DFT results

DFT (PBE) gives a neutral Ga vacancy in GaAl3N4 (R-3m) (32-atom cell) (remark: doubtful: the moment doesn't fit the electron count, so bands are partly filled on this k-mesh) a total spin moment ms of the cell of 0.550 μB and a highest spin magnetic moment among all atomic sites of 0.061 μB.
r2SCAN meta-GGA predicts that a two-dimensional crystal of PbSnBr₆ (R3, rhombohedral) (N = 2 layers) (remark: doubtful) has an ionization potential (IP) of 7.32 eV.
r2SCAN meta-GGA gives ordered AlTa₀.₅Nb₀.₅O₄ (Cm, monoclinic) an average volume per atom of 11.9 Å^3/atom.
DFT (PBEsol) predicts that a zinc dopant on an indium site (Zn_{In}) (site 4 of 4) in ordered In₀.₈Al₀.₂P₀.₆As₀.₄ (R3m, rhombohedral) (Zn doping level: 25%) has a calculated width of the largest electronic gap close to EF of 0.307 eV and a calculated gap between the highest occupied and lowest unoccupied levels of 0.000 eV.
r²SCAN+D4 gives ordered RbAl₀.₅Ga₀.₅O₂ (I-4m2, tetragonal) (remark: doubtful: it includes the strain energy of another functional's geometry) an energy of mixing ΔE_mix (reference states: RbAlO₂ and RbGaO₂, both in space group Fd-3m) of -1.938 meV per atom.
rigid-ion Morse (force field) gives the (001) surface plane of tetragonal rutile tin dioxide (9.7 Å thick) a specific surface energy of 2.50 J m⁻².
rev-vdW-DF2 predicts that a two-dimensional crystal of WO₂F₂ (tungsten difluoride dioxide) (Pmc2₁, orthorhombic) (number of layers: 1) has a cleaving energy of 0.04 J m⁻².
Experimentally, bulk AgInO2 (3-layer polytype, R-3m) has a smallest direct gap of 3.0 eV (powder, diffuse reflectance). LAK predicts that the (11-20) surface of delafossite AgInO2 (R-3m) (6.6 Å film) has a calculated minimum direct band gap of 0.941 eV.
DFT (PBEsol) predicts that TiTaAl₄ (Amm2, orthorhombic) has a formation energy of -0.34 eV per atom.
rSCAN predicts that the (11-20) surface plane of BiSb (bismuth antimonide) (R3m, rhombohedral) (8.9 Å thick) has an ionization potential (IP) of 4.50 eV.
r²SCAN+D3(BJ) predicts that a titanium dopant on an antimony site (Ti_{Sb}) (next to 3 Se and 3 Te) in Sb₂SeTe₂ (R3m, rhombohedral) (1-in-14 replacement) has an a-axis lattice constant of 4.183 Å, a c of 29.89 Å, an avg. dopant–NN distance (6 neighbors) of 2.761 Å and a relative change in volume per atom of -1.245 %.
HSE06 hybrid DFT predicts that a two-dimensional crystal of SnSSe (remark: doubtful) has an EA of 4.97 eV.
MACE-MPA-0 (machine-learned potential) gives Heusler Co₂FeSi an average volume per atom of 11.1 Å^3/atom.
r²SCAN+D4 predicts that In₂AlP₂Sb (Imm2, orthorhombic) has a calculated minimum direct band gap of 0.689 eV.
DFT-LDA gives a neutral Y interstitial in hcp Y (P63/mmc) (36-atom cell) an electronic DOS in a window of about ±0.4 eV centered on the Fermi energy of 1.597 states/eV per atom.
r2SCAN meta-GGA gives Sr6AlGaN6 (P-6) a G_Hill of 39.48 GPa, a VRH Young's modulus of 98.59 GPa, an ω_max(Γ) of the simulation cell of 691.4 cm-1, a Poisson's ratio (Voigt–Reuss–Hill average) of 0.249, an isotropic aggregate VP of 5.197 km s⁻¹ and a transverse acoustic velocity vT in polycrystalline form of 3.006 km s⁻¹.
r2SCAN meta-GGA predicts that the (11-20) surface plane of CuPt-ordered In₀.₅Ga₀.₅Sb (6.7 Å thick) has a specific surface energy of 0.49 J m⁻².
PBE+D3(BJ) predicts that a scandium dopant on a tantalum site (Sc_{Ta}) in TaMoS₂Se₂ (P3m1, trigonal) (1-in-4 replacement) has an a-axis lattice constant of 3.314 Å, a c of 12.34 Å, an avg. dopant–NN distance (6 neighbors) of 2.577 Å and a relative change in volume per atom of 1.381 %.
optB88-vdW gives ZrCuSiAs (P4/nmm) an electronic DOS in a window of about ±0.2 eV centered on the Fermi energy of 0.175 states/eV per atom.
AM05 gives a neutral Si vacancy (site 5 of 7) in GeSi7 (Pm) (32-atom cell) (remark: doubtful) a total spin moment ms of the cell of 0.408 μB and a highest spin magnetic moment among all atomic sites of 0.032 μB.
Experimentally, PbSe (Fm-3m) has a = 6.12 Å (cF8) and a density of 8.15 g/cm³ (cubic). DFT-LDA gives rock-salt lead selenide (Fm-3m, cubic) an a-axis lattice constant of 6.049 Å, a ρ_calc of 8.586 g/cm³, a ⟨dNN⟩ of 3.025 Å and a minimum interatomic distance of 3.025 Å.
TPSS gives neutral indium on the aluminum site (In_{Al}) in InGa₂Al₃P₆ (P31m, trigonal) (36-atom simulation cell) a calculated width of the largest electronic gap close to EF of 1.663 eV and a calculated gap between the highest occupied and lowest unoccupied levels of 1.663 eV.
r2SCAN meta-GGA gives the neutral bismuth vacancy (V_{Bi}) in KMgBi (P4/nmm, tetragonal) (24-atom simulation cell) an average outward displacement of the defect's nearest neighbors of -0.100 Å and a largest host-atom relaxation distance of 0.107 Å.
SevenNet-0 (machine-learned potential) predicts that W substituting for Mo in C15 ZrMo2 (Fd-3m) (1 in 16) has a substitution energy E_sub of -0.02 eV.
r2SCAN meta-GGA gives the neutral zinc vacancy (V_{Zn}) (4-fold site) in ZnSiO₃ (zinc metasilicate) (Cm, monoclinic) (40-atom supercell, elemental reference states) (remark: doubtful: it relaxed to a cell whose proportions differ from the given one's by over 8%) a defect formation enthalpy ΔHf of 2.99 eV.
DFT (PBE) predicts that TaVO₅ (P2/m, monoclinic) has a formation energy of -2.50 eV per atom.
DFT (PBE) predicts that the neutral scandium vacancy (V_{Sc}) in ordered Sc₀.₅In₀.₅N (R-3m, rhombohedral) (+2% biaxial strain in the (0001) plane (cubic {111}), 28-atom supercell) (remark: doubtful: the moment doesn't fit the electron count, so bands are partly filled on this k-mesh) has a total spin moment ms of the cell of 0.846 μB and a highest spin magnetic moment among all atomic sites of 0.071 μB.
DFT-LDA predicts that As substituting for Se (site 3 of 4) in Hf2ZrS2Se4 (P3m1) (1 in 16) has a calculated gap between the highest occupied and lowest unoccupied levels of 0.000 eV.
r²SCAN+rVV10 predicts that a sheet of C (R-3m) (2 layers) has a cleaving energy of 0.39 J m⁻².
DFT-LDA predicts that a nitrogen dopant on an oxygen site (N_{O}) in ZnO (zinc oxide) (1-in-18 replacement) has a total spin moment ms of the cell of 0.990 μB and a highest spin magnetic moment among all atomic sites of 0.258 μB.
PET-MAD-S 1.6 (machine-learned potential) predicts that the (101) surface of ZnGa2S4 (I-42m) (9.3 Å film) has a specific surface energy of 0.63 J m⁻².
DFT (PBEsol) gives the (100) surface of Ba2SnPbO6 (I4/m) (5.9 Å film) an EA of 4.24 eV.